DFT results

Q: What does r²SCAN+D3(BJ) give for Ga2Al3P2As3 (Imm2, no. 44)?
A: The calculated minimum direct energy gap is 1.706 eV.

Q: What does GGA-PBE give for the (11-20) surface of CoAl (R-3m, no. 166) (film thickness 6.8 Å)?
A: The D(E) averaged from about 0.2 eV below to about 0.2 eV above E_F is 0.981 states/eV per atom, the degree of spin polarisation around E_F is -39.11 % and the largest atomic spin magnetic moment is 1.123 μB.

Task: estimate the LDA result for ZrGa2-type TiAl2.
Answer: D(E) averaged from about 0.4 eV below to about 0.4 eV above E_F 0.479 states/eV per atom

Q: What does GGA-PBE give for Vac_Si^× (next to 1 Ni and 5 Pt) in NiPt3Si4 (I4mm, no. 107) (simulation box of 32 atoms)?
A: The D(E) averaged from about 0.4 eV below to about 0.4 eV above E_F is 0.204 states/eV per atom.

Q: What does GGA-PBE give for the (11-20) surface of ordered CdS0.2Te0.8 (R3m, no. 160) (film thickness 6.9 Å)?
A: The γ_surf is 0.2 J/m2.

Q: What does PBE0@PBE give for the (100) surface of HfZrO4 (P21) (15.3 Å film)?
A: The EA is 2.7 eV.

Q: What does MACE-MPA-0 (machine-learned potential) give for HfNi2GaAs (I4mm)?
A: The frequency of the lowest Γ-point optical mode (negative values denote imaginary frequencies) is 77.98 cm-1.

Q: What does HSE06@PBE give for the (010) surface of ordered AlAs0.5P0.5 (Pmc21, no. 26) (film thickness 20.4 Å)?
A: The EA is 3.7 eV.

Q: What does GGA-PBE give for the (11-20) surface of MgPbSSe (R3m) (8.1 Å film)?
A: The EA is 3.2 eV.

Q: What does revPBE give for a 2D slab of InGa2Al3Te6 (remark: doubtful)?
A: The EA is 3.3 eV.

Task: estimate the GGA-PBEsol result for Vac_In^× (site 2 of 5) in In5AlAs6 (P1, no. 1) (36-atom supercell, referenced to the pure elements).
Answer: defect formation enthalpy ΔH_f 3.3 eV

Task: estimate the HSEsol result for Al2CTe (R3m, no. 160).
Answer: calculated electronic band gap 0.4 eV

Task: estimate the PET-MAD-S 1.6 (machine-learned potential) result for a sheet of SnGeSb4Se8 (C2/m) (2 layers) (remark: doubtful: it includes the strain energy of another functional's geometry).
Answer: cleavage energy 0.1 J/m2

Q: What does r²SCAN+D3(BJ) give for Nb2O5 (Pmmn, no. 59)?
A: The mean atomic volume is 14 A^3/atom.
As measured, Nb2O5 (C2/c) has a volume of 11.91 Å³/atom (diffraction).

Task: estimate the PBE+D3(BJ) result for a 2D slab of WMo2S4Se2 (Cm, no. 8) (1L nanosheet).
Answer: harmonic mean of the directional hole effective masses 0.555 m_0

Q: What does GGA-PBEsol give for MgZn5O6 (P31m, no. 157)?
A: The harmonic mean of the directional hole effective masses is 0.588 m_0.

Q: What does LDA give for a 2D slab of bulk Janus 3R-MoSSe (1L nanosheet) (remark: doubtful)?
A: The VBM depth below vacuum is 6.1 eV.

Task: estimate the PBE0@PBE result for wurtzite CdS.
Answer: calculated electronic band gap 2.8 eV
Experimentally, CdS (P63mc) has a band gap of 2.4 eV (295 K).

Task: estimate the GGA-PBEsol result for WRuO4 (Cmmm).
Answer: D(E) averaged from about 0.2 eV below to about 0.2 eV above E_F 0.467 states/eV per atom

Q: What does AM05 give for PbGeCSi (R3m, no. 160)?
A: The D(E) averaged from about 0.4 eV below to about 0.4 eV above E_F is 0.095 states/eV per atom.

Task: estimate the GGA-PBE result for the (11-20) surface of theta-TaN (P-6m2, no. 187) (film thickness 7.3 Å).
Answer: D(E) averaged from about 0.2 eV below to about 0.2 eV above E_F 0.510 states/eV per atom

Task: estimate the GGA-PBEsol result for a neutral Ge-on-Si antisite (site 2 of 3) in Ge7Si3 (Cm) (30-atom cell, Si-rich).
Answer: defect formation enthalpy ΔH_f -0.1 eV

Q: What does MACE-MPA-0 (machine-learned potential) give for B_Co^× (14-fold site) in τ-Ti3Co20B6 (29-atom supercell, referenced to the pure elements)?
A: The defect formation enthalpy ΔH_f is 1.2 eV.

Q: What does HSE06@PBE give for the (010) surface of Ge2N2O (Cmc21, no. 36) (film thickness 8.8 Å)?
A: The calculated electronic band gap is 2.9 eV.

Task: estimate the rev-vdW-DF2 result for a 2D slab of MoO3-II (thickness of 2 layers).
Answer: EA 7.0 eV
In the lab, MoO3 (Pnma) shows an electron affinity of 6.4 eV.

Task: estimate the rVV10 result for Mo3ReTe8 (Pmm2, no. 25).
Answer: formation energy per atom -0.1 eV atom⁻¹

Q: What does GGA-PBEsol give for the (100) surface of Ga2AsCl (Pmn21, no. 31) (film thickness 8.0 Å)?
A: The VBM depth below vacuum is 5.3 eV.

Task: estimate the r²SCAN result for a neutral Te vacancy in CdHg3Te4 (P-43m) (32-atom cell, from the pure elements) (remark: doubtful).
Answer: defect formation enthalpy ΔH_f 2.2 eV

Task: estimate the HSE03 result for a 2D slab of SnSi3H (Cl substitution at the outermost H sites).
Answer: calculated electronic band gap 1.2 eV

Q: What does r²SCAN give for Ti_Nb in NbAs2 (I4/mmm, no. 139) (11.1% Ti doping)?
A: The D(E) averaged from about 0.4 eV below to about 0.4 eV above E_F is 0.436 states/eV per atom.

Q: What does r²SCAN give for TaNbCN (R-3m, no. 166)?
A: The D(E) averaged from about 0.2 eV below to about 0.2 eV above E_F is 0.261 states/eV per atom.

Task: estimate the GGA-PBEsol result for the (110) surface of MoGeSi (I4mm, no. 107) (film thickness 4.6 Å).
Answer: γ_surf 2.1 J/m2